{"compound": "cubic VRuSi", "space_group": "#216", "method": "PET-OMAD-S (machine-learned potential)", "bulk modulus K [GPa]": 202}
{"compound": "tetragonal TiWRuCu", "space_group": "#99", "method": "MACE-MPA-0 (machine-learned potential)", "lowest optical-branch frequency at the BZ center (negative for an imaginary mode) [cm⁻¹]": 118.3}
{"compound": "rutile-type PdF2", "space_group": "P42/mnm", "method": "PET-OMAD-S (machine-learned potential)", "atomic volume [Å3/atom]": 13.4, "observed": "volume 13.87 Å³/atom (diffraction)"}
{"compound": "monoclinic AlBN2", "space_group": "#8", "method": "HSE06@PBE", "computed band gap Eg [eV]": 5.65}
{"compound": "Ti2NbRu3", "space_group": "P4/mmm", "method": "PET-OMat-S (machine-learned potential)", "lowest optical-branch frequency at the BZ center (negative for an imaginary mode) [cm⁻¹]": 104.9}
{"compound": "zinc-blende GaAs", "space_group": "F-43m", "system": "at 0.5 GPa", "method": "GW (G0W0 from PBE)", "computed band gap Eg [eV]": 1.05, "observed": "GaAs (F-43m) at ambient pressure: band gap 1.42 eV (300 K)"}
{"compound": "ZnSiN2", "space_group": "P3m1", "method": "DFT-LDA", "lowest optical-branch frequency at the BZ center (negative for an imaginary mode) [cm⁻¹]": 169.5}
{"compound": "tetragonal TaMo", "space_group": "#129", "system": "keeping the WMo lattice", "method": "DFT-LDA", "computed band gap Eg [eV]": 0.00}